First-principles data

With PBE, we obtain for Ta5B12 (Immm) (no spin) a calculated density of 10.67 g cm⁻³, a cohesive energy (E_coh) of 7.46 eV/atom and a DOS(EF) of 0.18 per eV per atom.

Calculations on BCo3Ga2Rh3 (P-62m) with r2SCAN yield a maximum local magnetic moment of 1.61 μB, a saturation magnetization of 0.58 T, an abs(P(EF)) of 30 % and an energy gain of the FM state over the most stable alternative spin configuration of 8 meV per magnetic atom.

Calculations on Hg3SSe3Tl2 (P-1) with HSE06 yield a calculated min. direct gap of 2.08 eV.

Calculations on H2Cl2O5 (P21/m) with r2SCAN+D4 yield a calculated density of 1.97 g cm⁻³ and an energy relative to the most stable decomposition products of 173 meV/atom.

With PBE, we obtain for Cs2PrSbSe (C2/m) a formation energy of -1.0 eV/atom.

Calculations on ordered Cd0.5Zn0.5S (I-42d) with r2SCAN yield a magnetic moment per atom of 0.0 μB/atom.

With r2SCAN, we obtain for Th3B2C3 (P2/m) a shear modulus of elasticity of 81 GPa and a Young's modulus E of 200 GPa.

Calculations on pure-silica chabazite (SiO2) (start: r²SCAN) with GW (G0W0@r2SCAN) yield a calculated energy gap of 10.1 eV. In the lab, SiO2 (quartz, P3121) shows a band gap of 9.0 eV (approximate).

Calculations on LiO4TiV (Imma) (element: Li) with r2SCAN yield a maximum lattice strain upon complete lithium intercalation of 1.9 %, an average lithium insertion voltage of 1.64 V and a Li insertion capacity of 152 mAh/g.

With r2SCANh, we obtain for bismuth scandate (BiScO3) (Pnma) a cell volume per atom of 13 A^3/atom. Experimentally, BiScO3 (C2) has a volume of 13.73 Å³/atom (diffraction).

Calculations on FeO (C2/m) with r2SCANh yield a calculated energy gap of 0.0 eV.

With r2SCAN, we obtain for HfO4Sr2 (Pbam) a calculated density of 6.68 g cm⁻³, an energy relative to the most stable decomposition products of 47 meV/atom and a cohesive energy (E_coh) of 6.46 eV/atom.